| formula | space group | case | method | result | experimental value |
|---|---|---|---|---|---|
| ordered Sc₀.₂₅Al₀.₇₅N | Cm | - | DFT-r2SCAN | largest principal value of the r2SCAN BTE lattice thermal conductivity tensor at 300 K 107.60 W/(m·K) | - |
| PbAl₂O₄ | Ama2 | - | DFT-HSE06 | cell volume per atom 14.3 Å³ per atom | volume = 14.14 Å³/atom (diffraction) |
| CaAl₂O₄ | P6₃ | - | Boltzmann equation in r²SCAN | wave-like tunneling fraction of the lattice thermal conductivity at 300 K from the Boltzmann transport equation with r2SCAN 33.06 %; mean fractional phonon linewidth ⟨Γ/ω⟩ at T = 300 K from r²SCAN 2.3 %; r2SCAN BTE lattice thermal conductivity at 300 K, averaged over x, y and z 2.48 W/(m·K) | - |
| LaPd5 | P6/mmm | (11-20) surface | DFT-PBEsol | work function 4.39 eV | - |